Simulation summary

Experiment gives unstrained Na2PdC2 (P-3m1) a smallest direct gap of 2.09 eV (powder, diffuse reflectance). At the DFT-HSE06 level, Na2PdC2 (P-3m1) (-3.6% uniaxial strain along [0001], other dimensions held) shows a calculated smallest valence-to-conduction band gap at the same k-point of 1.491 eV, an energy difference ΔE with respect to the unstrained lattice of 29.08 meV per atom and a uniaxial stress (tension positive) of -15.22 GPa. At the TASK level, ordered GaI0.5Cl0.5Br2 (P1, #1) shows a calculated smallest valence-to-conduction band gap at the same k-point of 2.983 eV.